| Formula | Space group | Theory | Cell volume per atom [A^3/atom] | experiment |
|---|---|---|---|---|
| NbO₄Y | #65 | DFT (PBEsol) | 13.1 | NbO4Y (C2/c): volume = 12.36 Å³/atom (diffraction) |